{"compound": "Bi2S3", "space_group": "P-1", "system": "neutral vacant S site (6-fold site), simulation box of 30 atoms", "method": "DD-RSH-CAM", "calculated max. energy gap near EF [eV]": 0.225, "calculated HOMO-LUMO gap [eV]": 0.225, "experiment": "undoped Bi2S3 (orthorhombic, Pnma): band gap 1.3 eV"}
{"compound": "scheelite-type SrMoO4", "system": "Ni atom occupying a Mo lattice site, 1 out of 4", "method": "r²SCAN", "net μ_spin per cell [μ_B]": 4, "largest atomic spin magnetic moment [μ_B]": 1.477}
{"compound": "Zr5NiSb3", "space_group": "P6_3/mcm", "system": "Ta atom occupying a Zr lattice site (8-fold site), 1 out of 20", "method": "r²SCAN", "unit-cell parameter a [Å]": 8.592, "c [Å]": 5.767, "average distance from the dopant site to its 8 nearest neighbors [Å]": 2.963, "ΔV/V (per-atom volumes) [%]": -0.810}
{"compound": "(100) Ti7Rh surface", "space_group": "Immm", "system": "7.7 Å thick film", "method": "BEEF-vdW", "remark": "doubtful: it includes the strain energy of another functional's geometry", "surface energy γ [J/m²]": 2.00}
{"compound": "MgSc2Zr", "space_group": "P4/mmm", "system": "Ti atom occupying a Zr lattice site, 1 out of 8", "method": "HSE", "density of states N(E) averaged over approximately EF ± 0.4 eV [states/eV per atom]": 0.746}
{"compound": "ZrRu2Si2", "space_group": "I4/mmm", "method": "r2SCAN+SOC", "average volume per atom [A^3/atom]": 15.5}
{"compound": "Sc2Se3", "space_group": "R-3m", "method": "r2SCAN+D3(BJ)", "unit-cell parameter a [Å]": 3.849, "c [Å]": 28.04}
{"compound": "Ba2CaRuFe2O9", "space_group": "P-3m1", "method": "GGA-PBEsol", "enthalpy of formation [eV per atom]": -1.97}
{"compound": "Ba3Mn3Zn3Se8S", "space_group": "C2/m", "system": "closely spaced impurity pair", "method": "PBE0", "remark": "not the ground state; doubtful: it includes the strain energy of another functional's geometry", "pair association energy (negative favors association) [eV]": -0.016}
{"compound": "Sn2TiPtS4Te4", "space_group": "Cm", "method": "r²SCAN", "enthalpy of formation [eV per atom]": -0.51}
{"compound": "ZnIn2S4", "system": "neutral Zn vacancy in a sheet, 28-atom cell, from the pure elements", "method": "BLYP", "remark": "doubtful: it includes the strain energy of another functional's geometry", "E_f [eV]": 3.76}
{"compound": "(110) Nb8In surface", "space_group": "I4/mmm", "system": "13.9 Å thick film", "method": "GGA-PBEsol", "surface energy γ [J/m²]": 2.69}
{"compound": "ScPt2Ag", "space_group": "I4/mmm", "system": "Zr atom occupying a Sc lattice site, 1 out of 8", "method": "HSE", "ΔE_sub [eV]": 0.11}
{"compound": "Co2Pd3Ni", "space_group": "P1", "method": "PBEsol+DMFT", "calculated band gap [eV]": 0.00}
{"compound": "LaCeInGe2", "space_group": "Cmmm", "method": "PBEsol+SOC", "net magnetic moment μ [Bohr magnetons per atom]": 0.12}
{"compound": "YNi2Zn4", "space_group": "P4_2/mnm", "method": "HSE", "remark": "doubtful: it includes the strain energy of another functional's geometry", "enthalpy of formation [eV per atom]": -0.35}
{"compound": "BaIrGe", "space_group": "P213", "method": "r²SCAN", "unit-cell parameter a [Å]": 6.759, "density ρ [g/cm3]": 8.652, "mean nearest-neighbor separation [Å]": 2.634, "shortest interatomic contact [Å]": 2.424}
{"compound": "(11-20) Ti2GaN surface", "space_group": "R3m", "system": "7.4 Å thick film", "method": "BEEF-vdW", "density of states N(E) averaged over approximately EF ± 0.2 eV [states/eV per atom]": 0.803}
{"compound": "MgScCuZn", "space_group": "F-43m", "system": "neutral Zn antisite on the Cu site, simulation box of 32 atoms", "method": "r²SCAN", "density of states N(E) averaged over approximately EF ± 0.4 eV [states/eV per atom]": 0.445}
{"compound": "W5Si3", "space_group": "C2/c", "system": "Hf atom occupying a W lattice site (15-fold site), 1 out of 20", "method": "WC", "remark": "doubtful: it includes the strain energy of another functional's geometry", "ΔE_sub [eV]": -1.28}
{"compound": "BaIrGa2", "space_group": "P63/mmc", "system": "(10-10) surface, 7.4 Å film", "method": "SG4", "remark": "doubtful: it includes the strain energy of another functional's geometry", "surface energy γ [J/m²]": 1.07}
{"compound": "Ga2AlAs2Sb", "space_group": "Imm2", "method": "r²SCAN", "average volume per atom [A^3/atom]": 24.8}
{"compound": "(010) ZrRhAs surface", "space_group": "Pnma", "system": "5.9 Å thick film", "method": "MS-B86bl", "calculated band gap [eV]": 0.00}
{"compound": "MgCdAgCu", "space_group": "F222", "method": "HSE", "remark": "doubtful: the cell and its end members may not have kept one structure", "energy relative to the composition-weighted average of MgAg2Cu and MgCd2Cu in their I4/mmm forms [meV atom⁻¹]": -26.45}
{"compound": "(100) CuGa2AsTe2 surface", "space_group": "I-4m2", "system": "8.3 Å thick film", "method": "r²SCAN", "E_vac − E_VBM [eV]": 4.12}
{"compound": "Ni2Mo3O8", "space_group": "P6_3mc", "system": "Al atom occupying a Ni lattice site (4-fold site), 1 out of 4", "method": "r²SCAN", "remark": "doubtful: the moment doesn't fit the electron count, so bands are partly filled on this k-mesh", "calculated max. energy gap near EF [eV]": 1.280, "calculated HOMO-LUMO gap [eV]": 0.000, "experiment": "undoped Ni2Mo3O8 (polar hexagonal A2Mo3O8 (kamiokite type), P63mc): band gap 1.7 eV (single crystal, optical transmittance)"}
{"compound": "(0001) TiCo3 surface", "space_group": "R-3m", "system": "18.4 Å thick film", "method": "GGA-PBEsol", "density of states N(E) averaged over approximately EF ± 0.2 eV [states/eV per atom]": 1.250, "spin polarization near the Fermi level [%]": -48.25, "largest atomic spin magnetic moment [μ_B]": 1.308}
{"compound": "ZrCoGa", "space_group": "P-62m", "method": "PET-MAD-S 1.6 (machine-learned potential)", "average volume per atom [A^3/atom]": 15.4}
{"compound": "HfZrSn2S8", "space_group": "I-4m2", "system": "(100) surface, 12.5 Å film", "method": "HSE", "CBM depth below vacuum [eV]": 5.21}
{"compound": "KNaPdS2", "space_group": "Cmc2_1", "method": "PET-OMAD-S (machine-learned potential)", "Hill shear modulus [GPa]": 18.41, "modulus of elasticity (Hill average) [GPa]": 47.35, "isotropic Poisson ratio (VRH)": 0.286, "longitudinal sound speed in the polycrystalline material [km/s]": 4.174, "transverse acoustic velocity vT in polycrystalline form [km/s]": 2.287, "Debye temperature derived from elastic moduli [K]": 271.1}
{"compound": "MgCu6O8", "space_group": "Fm-3m", "system": "neutral Mg antisite on the Cu site, simulation box of 30 atoms", "method": "r²SCAN", "mean radial shift ⟨Δr⟩ of the defect's first neighbours (negative if inward) [Å]": 0.084, "maximum atomic displacement in the host lattice [Å]": 0.088}
{"compound": "(100) ordered CdS0.8Se0.2 surface", "space_group": "I-4", "system": "4.6 Å thick film", "method": "r2SCAN+rVV10", "calculated band gap [eV]": 1.74}